DFT results

| Formula | Symmetry | System | Functional | Remark | Result | lab value |
|---|---|---|---|---|---|---|
| IrScSi₃ | #107 | +4.5% uniaxial strain along [110] | PET-OMat-S (machine-learned potential) | - | volume per atom 16.7 Å³/atom | - |
| Rh₃V | #221 | - | PBEsol | - | a-axis lattice constant 3.765 angstrom; mass density 11.19 g cm⁻³; average distance from each atom to its closest neighbor 2.662 angstrom; minimum distance from V to its nearest neighbors 2.662 angstrom; distance from vanadium to the furthest atom in its first coordination sphere 2.662 angstrom | a = 3.795 Å (diffraction) |
| Al₃Co₃Ti₂ | #115 | - | PBE | - | formation energy -0.34 eV per atom | - |
| ZrRu3C | Pm-3m | - | PBE | - | D(E) averaged from about 0.2 eV below to about 0.2 eV above EF 0.294 states/eV per atom | - |
| ZrSiCSn | - | nanosheet | PBE | - | D(E) averaged from about 0.2 eV below to about 0.2 eV above EF 1.008 states/eV per atom | - |
| ordered CsCl₀.₅Br₀.₅ | #123 | -3% biaxial strain in the (001) plane | HSE06 | - | calculated E_gap 6.34 eV | - |
| WSSe | P-6m2 | - | GFN1-xTB (tight binding) | without LO-TO splitting | highest optical phonon frequency at Γ 444 cm^-1 | WSSe (Janus 2H-type monolayer, P3m1): highest zone-centre phonon 423 cm⁻¹ (monolayer, 10 K, Raman) |
| CdI2-type MgI2 | P-3m1 | - | PBEsol+D3 | - | volume per atom 33.2 Å³/atom | volume 34.18 Å³/atom (150 K, diffraction) |
| Mo₃ZrN₄ | #10 | - | PET-MAD-S 1.6 (machine-learned potential) | - | min. optical phonon freq. at Γ (imag. as negative) -240.4 cm^-1 | - |
| ordered Mo₀.₇₅W₀.₂₅S₂ | - | nanosheet, +3.2% biaxial strain in its plane | LDA | - | ionization potential 5.97 eV | - |
| PbCsCl₃ | #160 | -1% biaxial strain in the (0001) plane | HSE06@PBE | - | calculated E_gap 2.52 eV | - |
| FeF₂ | #136 | - | PBEsol | - | calculated E_gap 0.18 eV | - |